Simulation summary

| Crystal | Space group | System | Method | Remark | Result | experimental value |
|---|---|---|---|---|---|---|
| Hg4STe2Se | Pmm2 | - | LDA | - | formation energy -0.19 eV/atom | - |
| In5YN6 | C2/m | - | PBE | - | density 7.747 g/cm³; mean distance to the nearest neighbour 2.331 Å; lattice constant a 14.55 Å; lattice constant b 3.379 Å; lattice constant c 6.690 Å; β of the conventional cell 103.3 ° | - |
| InS | P-6m2 | (0001)-plane biaxial strain: +3%, cell clamped out of plane | r²SCAN+rVV10 | - | calculated band gap 0.71 eV | unstrained InS (orthorhombic, Pnnm): band gap 1.9 eV |
| B2NP | P-6m2 | - | GFN1-xTB (tight binding) | doubtful: it relaxed to a cell whose proportions differ from the given one's by over 8% | shear modulus (Hill average) 18.23 GPa; Young's modulus (Hill average) 51.77 GPa; elastic constant C11 402.9 GPa; elastic constant C12 391.8 GPa; elastic constant C13 11.99 GPa; elastic constant C33 30.37 GPa | - |
| KYS2 | R-3m | - | PET-OMat-S (machine-learned potential) | - | volume 26.2 Å³/atom | volume 25.54 Å³/atom (293 K, diffraction) |
| CdPTe3 | R-3 | - | rev-vdW-DF2 | - | volume 30.1 Å³/atom | - |
| SnZrCa2O6 | Pmm2 | - | rigid-ion Morse (force field) | - | volume 13.6 Å³/atom | - |
| In4TeSe2S | P3m1 | - | LDA | doubtful: the gap is so narrow that the bands may be crossed or inverted | calculated band gap 0.14 eV | - |